Calculations on ordered In0.5GaAl0.5O3 (space group R3) with PBE yield a formation energy of -2.00 eV/atom.

With LDA, we obtain for trilithium antimonide (Li3Sb) (space group Pm-3m) a volume of 17.2 Å³/atom. Experiment gives Li3Sb (Fm-3m) a volume of 17.64 Å³/atom (diffraction).

With r2SCAN, we obtain for the Nb-Pt-Au compound Nb6PtAu (space group Pm-3) a volume of 17.5 Å³/atom.

With PET-OMat-S (machine-learned potential), we obtain for ordered In0.2Al0.8P (space group R3m) (+1% strain applied along the [0001] axis) a volume of 22.0 Å³/atom.

Calculations on cesium cadmium tribromide (CsCdBr3) (space group P6_3/mmc) (+1.8% shear deformation between [11-20] and [1-100]) with PBEsol yield an energy relative to the unstrained cell of 0.299 meV/atom and a shear stress of 0.152 GPa.

With PBEsol, we obtain for KNbO3 (space group Pm-3m) (+1% biaxial strain in the (001) plane) a calculated band gap of 1.46 eV.

With MACE-MPA-0 (machine-learned potential), we obtain for Na2Zn (space group I4/mcm) (remark: doubtful: it relaxed to a cell whose proportions differ from the given one's by over 8%) a bulk modulus of 14 GPa.

Calculations on Ga5BN3P3 (space group Cm) with PBEsol yield a volume of 14.2 Å³/atom.

Calculations on ordered AlP0.5As0.5 (space group R3m) with PBEsol yield a calculated smallest direct gap of 2.125 eV.

Calculations on the palladium rhenium sulfide PdReS4 (space group P2/m) with LDA yield a volume of 16.4 Å³/atom.

With PBEsol, we obtain for a nanosheet of ordered In0.75Ga0.25Te0.5Se0.5 (uniaxial strain of +2% in the sheet plane, transverse to the shortest primitive vector) a transverse strain in the plane of -0.485 %.

With PBE, we obtain for CuAu-ordered In0.5Ga0.5P (space group P-4m2) a lowest optical phonon at the zone centre (negative if imaginary) of 80.64 cm⁻¹.

With r2SCAN, we obtain for Co2OTe (space group P3m1) a density of states within about 0.2 eV of the Fermi level of 0.350 states/eV per atom, a mean Fermi velocity of 2.944 10⁵ m/s, a spin polarisation near the Fermi level of 53.17 % and a largest spin moment on one atom of 2.395 μB.

Calculations on TaAsO (space group P21/c) with AM05 yield a density of states within about 0.4 eV of the Fermi level of 0.422 states/eV per atom.

Calculations on the La-Cd-Sn compound La2CdSn (space group Amm2) with PBE yield a density of 6.505 g/cm³, a mean distance to the nearest neighbour of 3.181 Å, a lattice constant a of 4.623 Å, a lattice constant b of 4.663 Å, a lattice constant c of 12.05 Å and a mean distance from the Sn site to its 9 nearest neighbours of 3.320 Å.

Calculations on the calcium manganese iron phosphide CaMnFeP2 (space group I-4m2) (under biaxial strain of -1% in the (001) plane) with PBEsol yield a lattice constant a of 3.785 Å, a lattice constant c of 9.756 Å, a density of 5.058 g/cm³, a mean distance to the nearest neighbour of 2.346 Å, a shortest distance from P to its first shell of neighbours of 2.183 Å and a longest distance from P to its first shell of neighbours of 2.183 Å.